Simulation summary

1. TaWCrC (P-3m1), -1.2% uniaxial strain along [0001]: LDA average transverse strain 0.305 %
2. cubic Br3 Pb1 Tl1 (Pm-3m, no. 221): GGA-PBE lowest zone-center optical phonon frequency (negative if imaginary) -42.23 cm-1
3. trigonal Al2 In1 Sb3 (P3m1, no. 156): GGA-PBEsol CBM effective mass 0.05 mₑ
4. cubic double perovskite Ba2YRuO6: MACE-MPA-0 (machine-learned potential) V/N 15 Å³ per atom [experiment: volume = 14.50 Å³/atom (diffraction)]
5. 14H-SiC (P3m1, no. 156), +1.6% equibiaxial strain in (0001): PBE+D3(BJ) hole effective mass mh* harmonically averaged over directions 0.507 mₑ [experiment: unstrained SiC (α, P63mc): hole mass = 1 m_e (weighted average)]
6. orthorhombic Co7 Mn1 (Cmm2, no. 35), ε_[100] = +2%, uniaxial: r²SCAN computed band gap 0.0 eV
7. tetragonal Ba3 O9 Sn1 Ti2 (P4/mmm, no. 123): RPBE computed band gap 1.9 eV
8. Al5InTe3Se3, sheet, +1% biaxial strain in its plane: HSE06@PBE (remark: doubtful) electron affinity 3.4 eV
9. WC-type MoC, ε_[0001] = -0.5%, uniaxial: r²SCAN N(E) within ~0.2 eV of EF 0.199 states/eV per atom, mean Fermi velocity ⟨vF⟩ 5.834 10⁵ m/s, strain-induced change in total energy 0.739 meV atom⁻¹, uniaxial stress (tension positive) -4.131 GPa
10. MgHg2SeTe2 (P3m1), on the lattice of MgCd2SeTe2: r²SCAN B0 44 GPa
11. hexagonal ordered GaTe0.5Se0.5 (P-6m2, no. 187): r²SCAN+rVV10 computed band gap 0.5 eV [experiment: GaTe0.5Se0.5 (alloy, monoclinic, C2/m): band gap = 1.8 eV (nanostructure, photoluminescence)]
12. orthorhombic O6 Pb1 Ru2 Sr1 (Pmn21, no. 31): GGA-PBE lattice constant a 7.924 Å, unit cell dimension b 5.608 Å, cell length c 5.639 Å, ρ_calc 7.859 g/cm3, average nearest-neighbor distance ⟨dNN⟩ 2.111 Å